[GGA-PBEsol] tetragonal perovskite lead titanate: calculated minimum vertical band gap = 2.187 eV
[PBE0@PBE] In2GaAlO6 (Cm), -2% biaxial strain in the (001) plane: calculated minimum vertical band gap = 3.901 eV
[r²SCAN+D3(BJ)] C8Si7Sn (P3m1, trigonal): calculated minimum vertical band gap = 2.861 eV
[GW (G₀W₀@PBE)] CCuNTe (R3m, rhombohedral): calculated minimum vertical band gap = 2.379 eV
[HSE] AlLa2O6Sc (P4/mmm, tetragonal), at 6 GPa: calculated minimum vertical band gap = 4.371 eV
[PBE0] lanthanum iodide (P63/m, hexagonal): calculated minimum vertical band gap = 3.831 eV
[GW (G₀W₀@PBEsol)] AlGa3N4 (P-43m, cubic): calculated minimum vertical band gap = 3.678 eV; vs experimental value: AlGa3N4 (alloy, P63mc): band gap = 3.95 eV (film, 106 nm, 300 K, spectroscopic ellipsometry)
[HSE06@PBE] defect chalcopyrite cadmium thiogallate (I-4, tetragonal), -3% uniaxial strain along [100]: calculated minimum vertical band gap = 3.095 eV; vs experimental value: unstrained CdGa2S4 (thiogallate, I-4): smallest direct gap = 3.25 eV (300 K, forbidden transition, optical)
[HSE06@PBE] GeS2Sb2Te2, freestanding sheet: calculated minimum vertical band gap = 0.613 eV
[GGA-PBE] GeO6SnZn2 (R3, rhombohedral), -1.5% biaxial strain in the (0001) plane: calculated minimum vertical band gap = 1.236 eV
[GGA-PBEsol] C3Si2Ti (P3m1, trigonal): calculated minimum vertical band gap = 1.172 eV
[HSE06@PBE] magnesium metasilicate (Pnma, orthorhombic): calculated minimum vertical band gap = 7.494 eV; vs experimental value: MgSiO3 (enstatite, Pbca): band gap = 8.8 eV (300 K, normal-incidence specular reflectance)
[r²SCAN] cubic BaTiO3 (Pm-3m): calculated minimum vertical band gap = 2.303 eV; vs experimental value: band gap = 3.41 eV (thermal gap from high-temperature equilibrium conductivity (above 600 C), conductivity minimum vs PO2)
[r²SCAN] FH2La (P6/mmm, hexagonal), -3% uniaxial strain along [11-20]: calculated minimum vertical band gap = 2.848 eV
[vdW-DF-C09] cubic lithium bismuthide: calculated minimum vertical band gap = 0.987 eV
[HSE06@PBE] GeO8Si2Sn (P1, triclinic): calculated minimum vertical band gap = 5.373 eV